* PdSc2Si2 in C2/m: PET-OMAD-S (machine-learned potential) E_form -1.00 eV per atom
* Ti3Si in Pmmn: HSE density of states N(E) averaged over approximately EF ± 0.2 eV 0.408 states/eV per atom
* NbS in P-6m2: HSE density of states N(E) averaged over approximately EF ± 0.2 eV 0.513 states/eV per atom, average vF 6.808 10⁵ m/s
* Ni, +1.5% biaxial strain parallel to (110), zero out-of-plane strain: r²SCAN density of states N(E) averaged over approximately EF ± 0.2 eV 1.446 states/eV per atom, average vF 3.161 10⁵ m/s, spin polarization near the Fermi level -80.69 %, maximum site-projected spin moment 0.768 Bohr magnetons; vs experiment: unstrained Ni (Fm-3m): ordered moment 0.6 μB (for Ni, reduced to saturation at 0 K)